DFT results

GGA-PBEsol predicts that PtTa2Si2 in No. 71 has an atomic volume of 15.0 Å3/atom.
r2SCAN meta-GGA predicts that EuCsTe2 in No. 194 has an atomic volume of 42.6 Å3/atom.
GGA-PBEsol gives VNaCs2ClF5 in No. 107 (opposite spins on successive (001) layers) an atomic volume of 18.8 Å3/atom.
MACE-MPA-0 (machine-learned potential) predicts that Sn3Sb2Se6 in No. 162 has an atomic volume of 29.4 Å3/atom.
r2SCAN meta-GGA predicts that sodium octafluorotantalate in No. 15 (biaxial ε∥ = -1%, (100) plane) has an atomic volume of 11.9 Å3/atom. Measurements on unstrained Na3TaF8 (C2/c) find a volume of 12.42 Å³/atom (diffraction).
AM05 gives NbRb2I6 in No. 225 an atomic volume of 41.9 Å3/atom.
r2SCAN+D3(BJ) gives ordered Hf0.8Zr0.2S1.2Se0.8 in No. 156 (pressurized to 0.5 GPa) an atomic volume of 23.1 Å3/atom.
PET-OMat-S (machine-learned potential) gives TiCuBaH6 in No. 216 (-1% [111] uniaxial strain) an atomic volume of 12.7 Å3/atom.
r2SCAN+D3(BJ) predicts that RuN3O3Cl in No. 186 has an atomic volume of 17.3 Å3/atom.
r2SCAN meta-GGA predicts that Pb3Nb2TiO9 in P-3m1 has an atomic volume of 13.0 Å3/atom.
r2SCAN meta-GGA gives Mg2HgS3 in No. 156 an atomic volume of 23.7 Å3/atom.
HSE06 hybrid DFT gives PdNiRu2Si2 in No. 123 an atomic volume of 12.7 Å3/atom.
HSE06+D3 predicts that InBi3S6 in No. 160 has an atomic volume of 25.4 Å3/atom.
HSE06 hybrid DFT gives Hf2Sc3N4 in No. 166 (+0.5% [0001] uniaxial strain) an atomic volume of 12.9 Å3/atom.
rVV10 predicts that gold difluoride in No. 64 has an atomic volume of 15.7 Å3/atom.
HSE06 hybrid DFT predicts that AgGdOTe in No. 129 has an atomic volume of 20.8 Å3/atom.